r2SCAN run on InRuY in P-62m, no. 189 finished: electrons per atom (filled shells, Y 4d) = 2.0, band centre from the Fermi level (filled shells, Y 4d) = -2.14 eV, electrons per atom (filled shells, Ru 4d) = 7.6, band centre from the Fermi level (filled shells, Ru 4d) = -1.58 eV, electrons per atom (filled shells, In 5s) = 1.1, band centre from the Fermi level (filled shells, In 5s) = -6.07 eV
r2SCAN run on CoMn3V2Si2 in R3m, no. 160 finished: bulk modulus = 271 GPa
r2SCAN+rVV10 run on Bi3In7 in Cmmm, no. 65 finished: colour CIELAB (L*) = 92, colour CIELAB (a*) = 0.00, colour CIELAB (b*) = 3, colour CIELAB (C*) = 3
r2SCAN+U run on MoUO5 in Pcca, no. 54 finished: mean Bader basin volume (U) = 15.1 Å³, mean Bader basin volume (Mo) = 10.1 Å³, mean Bader basin volume (O) = 14.5 Å³
r2SCAN run on Sc3MnCa3Se8 in R-3m, no. 166 finished: nearest neighbours (Sc–Se) = 2.73 Å, nearest neighbours (Mn–Se) = 2.75 Å, nearest neighbours (Ca–Se) = 2.90 Å
r2SCAN run on C11H9BrN2O2 in P-1 finished: r2SCAN gap without the coupling = 3.18 eV
r2SCAN+rVV10 run on indium monotelluride in P-6m2, no. 187 finished: nearest neighbours (In–In) = 2.78 Å, nearest neighbours (In–Te) = 2.85 Å
r2SCAN run on PdBiBa2O6 in C2/m, no. 12 finished: mean Bader basin volume (Ba) = 23.2 Å³, mean Bader basin volume (Bi) = 13.3 Å³, mean Bader basin volume (Pd) = 16.8 Å³, mean Bader basin volume (O) = 14.2 Å³
r2SCAN+U run on VSnCrO6 in P42nm, no. 102 finished: largest spin moment within a sphere = 2.36 μB, best other order less best altermagnet = -7.3 meV per magnetic atom
r2SCAN run on Ga2Co4LaCa2 in C2/m, no. 12 finished: log moment slope with log volume = 1.27, hydrostatic bulk modulus = 66.6 GPa
r2SCAN run on AuAg5Mg4 in C2/m, no. 12 finished: elastic constant (C11) = 109 GPa, elastic constant (C12) = 72.2 GPa, elastic constant (C13) = 62.0 GPa, elastic constant (C22) = 138 GPa, elastic constant (C23) = 33.5 GPa, elastic constant (C33) = 139 GPa
r2SCAN+rVV10 run on C6H6As2Cl4N2 in P-1, no. 2 finished: volume = 14.5 Å³ per atom; vs experimental value: volume = 15.34 Å³/atom (293 K, diffraction)
r2SCAN run on CaPtIn3 in I4mm finished: states at the Fermi level per eV per atom of its element (Ca 3d) = 0.33, states at the Fermi level per eV per atom of its element (Pt 5d) = 0.29, states at the Fermi level per eV per atom of its element (In 5s) = 0.060, states at the Fermi level per eV per atom of its element (In 5p) = 0.46
r2SCAN+U run on Pd2CuO5 in C2/c, no. 15 finished: mean Bader basin volume (Cu) = 9.8 Å³, mean Bader basin volume (Pd) = 11.2 Å³, mean Bader basin volume (O) = 10.7 Å³
r2SCAN run on Rh3Nb13 in Amm2, no. 38 finished: volume = 17.2 Å³ per atom
r2SCAN shifted to the HSE06 gap run on Mg2InSbN4 in Pmn21 finished: calculated onset above band gap = 0.05 eV, onset of direct absorption at 10 per μm = 3.23 eV, direct absorption at 589 nm = 0.00 per μm, efficiency of an ideal solar cell 0.5 μm thick by direct absorption = 16.3 %
r2SCAN run on Mg3Sc2La3 in Immm, no. 71 finished: magnetic moment = 0.00 μB per atom
r2SCAN+rVV10 run on zinc monoantimonide in P21/c, no. 14 finished: formation energy = -0.05 eV per atom; vs experimental value: ZnSb (Pbca): formation enthalpy = -3.6 kcal/mol, or -0.0781 eV/atom (298 K)
r2SCAN+rVV10 run on C6H4N3Cl in P-1, no. 2 finished: formation energy = 0.04 eV per atom
r2SCAN run on GaSc4GeN in Cmcm, no. 63 finished: permittivity at 633 nm (ε1) = 1.2, permittivity at 633 nm (ε2) = 15
r2SCAN+rVV10 run on CuDyBaTe3 in Cmcm, no. 63 finished: electron effective mass = 0.49 electron masses
r2SCAN shifted to the HSE06 gap run on NiBaNaH3 in P63/mmc, no. 194 finished: refractive index at long wavelengths = 2.50, electronic permittivity = 6.27, refractive index at 589 nm = 2.96, birefringence at long wavelengths = 0.571, birefringence at 589 nm = 1.005, onset of direct absorption at 1 per μm = 2.49 eV
r2SCAN run on HfNb2Fe in Cmcm finished: bulk modulus = 153 GPa
r2SCAN run on CaPdSi in Imm2 finished: nearest neighbours (Pd–Si) = 2.52 Å, nearest neighbours (Ca–Pd) = 2.98 Å, nearest neighbours (Ca–Si) = 2.98 Å
r2SCAN+rVV10 run on SnPb2Rb3Cl9 in P-3m1, no. 164 finished: electron mass (in the ab plane) = 0.38 m_e, electron mass (along c) = 0.36 m_e
r2SCAN run on Al16Co3La4 in P4/mmm, no. 123 finished: field gradient Vzz (La) = -3.20 ×10²¹ V/m², field gradient's asymmetry (La) = 0.44, quadrupole coupling size (La) = 15.9 MHz, highest NQR line (La) = 3.35 MHz
r2SCAN run on NiPdAl2 in P4/mmm (remark: metallic, and in good metals electrons carry most of the heat) finished: bulk over shear modulus = 2.45, longitudinal sound speed = 6.19 km/s, transverse sound speed = 3.18 km/s, mean sound speed = 3.56 km/s, Debye temperature = 452 K, minimum lattice thermal conductivity = 1.3 W/(m K)
HSE06 run on Cu3K4O6 in C2/m, no. 12 finished: calculated band gap = 0.76 eV
r2SCAN run on ZnAuNi6N2 in Fm-3m, no. 225 finished: field gradient Vzz (N) = 0.00 ×10²¹ V/m²
r2SCAN+rVV10 run on C12H10Cl3N2Sb in P-1 finished: field gradient Vzz (Sb) = -15.6 ×10²¹ V/m², field gradient's asymmetry (Sb) = 0.38, quadrupole coupling size (Sb) = 205 MHz, highest NQR line (Sb) = 59.9 MHz
r2SCAN+rVV10 run on SnSc2Se4 in C2/m, no. 12 finished: shear modulus = 26.1 GPa, Young's modulus = 66.8 GPa, Poisson ratio = 0.28, density = 4.77 g/cm³, hydrostatic bulk modulus = 50.0 GPa, universal anisotropy index = 0.19
r2SCAN run on Sr2Mg3ZnSn4 in P-4m2 finished: formation energy = -0.44 eV per atom